First-principles data

GeSi5C5Sn (P3m1) by MACE-MPA-0 (machine-learned potential) -> polycrystalline shear modulus in the Voigt-Reuss-Hill approximation 74.75 GPa, Young's modulus E in the Hill approximation 191.1 GPa, second-order elastic constant C11 237.5 GPa, second-order elastic constant C12 74.52 GPa, second-order elastic constant C13 103.6 GPa, second-order elastic constant C33 257.9 GPa
cubic ordered AlAs₀.₂₅P₀.₇₅ (P4̄3m, #215) by DFT-PBE -> polycrystalline shear modulus in the Voigt-Reuss-Hill approximation 45.21 GPa, Young's modulus E in the Hill approximation 113.8 GPa, second-order elastic constant C11 120.0 GPa, second-order elastic constant C12 58.02 GPa, second-order elastic constant C44 58.25 GPa
tetragonal Hf₂CrN₃ (I4/mmm, #139) by PET-OMat-S (machine-learned potential) -> polycrystalline shear modulus in the Voigt-Reuss-Hill approximation 130.6 GPa, Young's modulus E in the Hill approximation 331.0 GPa, second-order elastic constant C11 441.1 GPa, second-order elastic constant C12 160.7 GPa, second-order elastic constant C13 132.3 GPa, second-order elastic constant C33 409.7 GPa
trigonal GaAlNP (P3m1, #156) by PET-MAD-S 1.6 (machine-learned potential) -> polycrystalline shear modulus in the Voigt-Reuss-Hill approximation 70.22 GPa, Young's modulus E in the Hill approximation 176.9 GPa, second-order elastic constant C11 210.8 GPa, second-order elastic constant C12 72.82 GPa, second-order elastic constant C13 67.16 GPa, second-order elastic constant C33 273.5 GPa
cubic ordered ZnSe₀.₂₅S₀.₇₅ (P4̄3m, #215) by DFT (LDA) -> polycrystalline shear modulus in the Voigt-Reuss-Hill approximation 35.71 GPa, Young's modulus E in the Hill approximation 93.65 GPa, second-order elastic constant C11 111.8 GPa, second-order elastic constant C12 67.99 GPa, second-order elastic constant C44 49.53 GPa
B3 beryllium telluride by r2SCAN+D4 -> polycrystalline shear modulus in the Voigt-Reuss-Hill approximation 43.13 GPa, Young's modulus E in the Hill approximation 104.8 GPa, second-order elastic constant C11 103.3 GPa, second-order elastic constant C12 40.21 GPa, second-order elastic constant C44 53.16 GPa; vs expt.: BeTe (F-43m): C11 = 89 GPa (film, Raman frequencies of folded acoustic phonons)
trigonal YScGaN₃ (P3m1, #156) by PET-OMAD-S (machine-learned potential) -> polycrystalline shear modulus in the Voigt-Reuss-Hill approximation 71.75 GPa, Young's modulus E in the Hill approximation 190.8 GPa, second-order elastic constant C11 332.8 GPa, second-order elastic constant C12 139.0 GPa, second-order elastic constant C13 92.78 GPa, second-order elastic constant C33 364.8 GPa
face-centered cubic silver by SevenNet-0 (machine-learned potential) -> polycrystalline shear modulus in the Voigt-Reuss-Hill approximation 15.75 GPa, Young's modulus E in the Hill approximation 44.67 GPa, second-order elastic constant C11 104.2 GPa, second-order elastic constant C12 84.40 GPa, second-order elastic constant C44 21.49 GPa, ν_VRH 0.418; vs expt.: shear modulus = 27 GPa (isotropic), Young's modulus = 83 GPa (fcc), C11 = 124 GPa (A1, single crystal, 298 K, adiabatic), C12 = 93.4 GPa (fcc, 298 K), C44 = 46 GPa (cubic, single crystal, 298 K), Poisson's ratio = 0.38 (fcc)
Mg2Cu3Zn (R-3m) by MACE-MPA-0 (machine-learned potential) -> polycrystalline shear modulus in the Voigt-Reuss-Hill approximation 41.50 GPa, Young's modulus E in the Hill approximation 106.4 GPa, second-order elastic constant C11 141.9 GPa, second-order elastic constant C12 51.13 GPa, second-order elastic constant C13 49.12 GPa, second-order elastic constant C33 150.6 GPa
Cd2ZnS2Se (P3m1) by DFT-PBE -> polycrystalline shear modulus in the Voigt-Reuss-Hill approximation 19.19 GPa, Young's modulus E in the Hill approximation 51.39 GPa, second-order elastic constant C11 80.34 GPa, second-order elastic constant C12 37.98 GPa, second-order elastic constant C13 36.28 GPa
PbSnBr4 (R-3m) by rev-vdW-DF2 -> polycrystalline shear modulus in the Voigt-Reuss-Hill approximation 7.02 GPa, Young's modulus E in the Hill approximation 18.32 GPa, second-order elastic constant C11 29.29 GPa, second-order elastic constant C12 12.21 GPa, second-order elastic constant C13 11.13 GPa
orthorhombic ordered Hg₀.₂₅Zn₀.₇₅S₀.₅Se₀.₅ (Pmm2, #25) by Stillinger-Weber (force field) -> polycrystalline shear modulus in the Voigt-Reuss-Hill approximation 29.94 GPa, Young's modulus E in the Hill approximation 79.26 GPa, ν_VRH 0.324, longitudinal wave velocity of the polycrystalline aggregate 4.503 km/s, transverse sound velocity v_t of the polycrystalline aggregate 2.299 km/s, Debye temperature (elastic) 270.9 K
wurtzite InSb (P63mc) by DFT-r2SCAN -> polycrystalline shear modulus in the Voigt-Reuss-Hill approximation 21.35 GPa, Young's modulus E in the Hill approximation 54.63 GPa, second-order elastic constant C11 73.58 GPa, second-order elastic constant C12 30.12 GPa, second-order elastic constant C13 19.24 GPa, second-order elastic constant C33 86.77 GPa; vs expt.: InSb (F-43m): shear modulus = 22.1 GPa (isotropic average of measured elastic constants); InSb (zincblende, F-43m): Young's modulus = 61.9 GPa (isotropic polycrystal average)
orthorhombic ordered Ta₀.₅Nb₀.₅Sb (Imm2, #44) by DFT-r2SCAN -> polycrystalline shear modulus in the Voigt-Reuss-Hill approximation 53.13 GPa, Young's modulus E in the Hill approximation 141.3 GPa, ν_VRH 0.330, longitudinal wave velocity of the polycrystalline aggregate 4.546 km/s, transverse sound velocity v_t of the polycrystalline aggregate 2.290 km/s, Debye temperature (elastic) 276.2 K
hexagonal Sr₂Sc₂CAs₂ (P6̄m2, #187) by SevenNet-l3i5 (machine-learned potential) -> polycrystalline shear modulus in the Voigt-Reuss-Hill approximation 20.78 GPa, Young's modulus E in the Hill approximation 56.07 GPa, second-order elastic constant C11 85.60 GPa, second-order elastic constant C12 60.80 GPa, second-order elastic constant C13 34.43 GPa, second-order elastic constant C33 128.7 GPa
Cs2AuPCl6 (P4/mmm) by PET-MAD-S 1.6 (machine-learned potential) -> polycrystalline shear modulus in the Voigt-Reuss-Hill approximation 14.88 GPa, Young's modulus E in the Hill approximation 37.94 GPa, second-order elastic constant C11 68.49 GPa, second-order elastic constant C12 27.59 GPa, second-order elastic constant C13 13.35 GPa, second-order elastic constant C33 31.72 GPa
trigonal ordered AlTe₀.₅Se₀.₂₅S₀.₂₅ (P3m1, #156), in the unit cell of Ga₄Te₂SeS by MACE-MPA-0+D3(BJ) (machine-learned potential) -> polycrystalline shear modulus in the Voigt-Reuss-Hill approximation 16.90 GPa, Young's modulus E in the Hill approximation 42.90 GPa, second-order elastic constant C11 70.09 GPa, second-order elastic constant C12 25.66 GPa, second-order elastic constant C13 17.08 GPa, second-order elastic constant C33 36.36 GPa
monoclinic ordered Rb₀.₅K₀.₅LaSe₂ (C2/m, #12) by PET-OMat-S+D3(BJ) (machine-learned potential) -> polycrystalline shear modulus in the Voigt-Reuss-Hill approximation 20.07 GPa, Young's modulus E in the Hill approximation 50.42 GPa, ν_VRH 0.256, longitudinal wave velocity of the polycrystalline aggregate 3.647 km/s, transverse sound velocity v_t of the polycrystalline aggregate 2.088 km/s, Debye temperature (elastic) 216.7 K
orthorhombic Hf₃Si₃N₈ (Imm2, #44) by PET-OMat-S+D3(BJ) (machine-learned potential) -> polycrystalline shear modulus in the Voigt-Reuss-Hill approximation 47.79 GPa, Young's modulus E in the Hill approximation 130.3 GPa, ν_VRH 0.364, longitudinal wave velocity of the polycrystalline aggregate 5.389 km/s, transverse sound velocity v_t of the polycrystalline aggregate 2.493 km/s, Debye temperature (elastic) 372.7 K
MoGeSi (Pmc21) by PET-OMAD-S (machine-learned potential) -> polycrystalline shear modulus in the Voigt-Reuss-Hill approximation 120.9 GPa, Young's modulus E in the Hill approximation 296.2 GPa
tetragonal CuAlSiSe₄ (I4̄, #82) by DFT-PBE -> polycrystalline shear modulus in the Voigt-Reuss-Hill approximation 26.49 GPa, Young's modulus E in the Hill approximation 65.32 GPa, second-order elastic constant C11 63.09 GPa, second-order elastic constant C12 27.48 GPa, second-order elastic constant C13 30.14 GPa
trigonal NiCuAl₃ (P3m1, #156) by PET-OMat-S (machine-learned potential) -> polycrystalline shear modulus in the Voigt-Reuss-Hill approximation 78.19 GPa, Young's modulus E in the Hill approximation 192.6 GPa, second-order elastic constant C11 220.9 GPa, second-order elastic constant C12 77.07 GPa, second-order elastic constant C13 51.94 GPa, second-order elastic constant C33 273.5 GPa
Nb3CN2 (Amm2) by PET-OMat-S (machine-learned potential) -> polycrystalline shear modulus in the Voigt-Reuss-Hill approximation 148.0 GPa, Young's modulus E in the Hill approximation 375.8 GPa, ν_VRH 0.269, longitudinal wave velocity of the polycrystalline aggregate 7.964 km/s, transverse sound velocity v_t of the polycrystalline aggregate 4.474 km/s, Debye temperature (elastic) 648.7 K
trigonal ordered Cs₀.₅K₀.₅Br (P3̄m1, #164) by PET-OMat-S (machine-learned potential) -> polycrystalline shear modulus in the Voigt-Reuss-Hill approximation 5.75 GPa, Young's modulus E in the Hill approximation 14.80 GPa, second-order elastic constant C11 17.13 GPa, second-order elastic constant C12 8.66 GPa, second-order elastic constant C13 7.36 GPa, second-order elastic constant C33 24.31 GPa
beta-nickel monoaluminide by MEAM (force field) -> polycrystalline shear modulus in the Voigt-Reuss-Hill approximation 72.36 GPa, Young's modulus E in the Hill approximation 188.5 GPa, second-order elastic constant C11 202.0 GPa, second-order elastic constant C12 137.2 GPa, second-order elastic constant C44 122.8 GPa; vs expt.: shear modulus = 71.5 GPa (polycrystal, 295 K), Young's modulus = 188 GPa, C11 = 211.5 GPa (B2), C12 = 143 GPa (B2, single crystal, 298 K), C44 = 112 GPa (B2, single crystal, 298 K)
monoclinic NbSn₂Te₆ (C2/m, #12) by PET-OMat-S (machine-learned potential) -> polycrystalline shear modulus in the Voigt-Reuss-Hill approximation 9.08 GPa, Young's modulus E in the Hill approximation 24.76 GPa, ν_VRH 0.363, longitudinal wave velocity of the polycrystalline aggregate 2.563 km/s, transverse sound velocity v_t of the polycrystalline aggregate 1.187 km/s, Debye temperature (elastic) 126.2 K
tetragonal YGaN₂ (P4/mmm, #123) by DFT-PBE -> polycrystalline shear modulus in the Voigt-Reuss-Hill approximation 98.63 GPa, Young's modulus E in the Hill approximation 243.5 GPa, second-order elastic constant C11 303.4 GPa, second-order elastic constant C12 55.51 GPa, second-order elastic constant C13 97.09 GPa, second-order elastic constant C33 268.9 GPa
zinc-blende AlP (F-43m) by DFT (LDA) -> polycrystalline shear modulus in the Voigt-Reuss-Hill approximation 47.46 GPa, Young's modulus E in the Hill approximation 121.1 GPa, second-order elastic constant C11 132.8 GPa, second-order elastic constant C12 68.63 GPa, second-order elastic constant C44 61.73 GPa
tetragonal Fe₄Co₃Pd (P4/mmm, #123) by EAM (force field) (remark: doubtful: it relaxed to a cell whose proportions differ from the given one's by over 8%) -> polycrystalline shear modulus in the Voigt-Reuss-Hill approximation 65.16 GPa, Young's modulus E in the Hill approximation 175.1 GPa, second-order elastic constant C11 313.8 GPa, second-order elastic constant C12 77.73 GPa, second-order elastic constant C13 168.5 GPa, second-order elastic constant C33 218.5 GPa
trigonal Ti₂NbMoN₄ (P3m1, #156) by SevenNet-l3i5 (machine-learned potential) -> polycrystalline shear modulus in the Voigt-Reuss-Hill approximation 114.7 GPa, Young's modulus E in the Hill approximation 303.4 GPa, second-order elastic constant C11 461.0 GPa, second-order elastic constant C12 204.1 GPa, second-order elastic constant C13 155.1 GPa, second-order elastic constant C33 614.9 GPa
trigonal NbGaC₂ (P3̄m1, #164) by PET-OMAD-S (machine-learned potential) -> polycrystalline shear modulus in the Voigt-Reuss-Hill approximation 63.17 GPa, Young's modulus E in the Hill approximation 169.0 GPa, second-order elastic constant C11 291.6 GPa, second-order elastic constant C12 183.7 GPa, second-order elastic constant C13 111.8 GPa, second-order elastic constant C33 212.7 GPa
cubic In₄PN₃ (P4̄3m, #215) by MACE-MPA-0 (machine-learned potential) -> polycrystalline shear modulus in the Voigt-Reuss-Hill approximation 37.30 GPa, Young's modulus E in the Hill approximation 100.3 GPa, second-order elastic constant C11 138.0 GPa, second-order elastic constant C12 92.75 GPa, second-order elastic constant C44 52.13 GPa, ν_VRH 0.345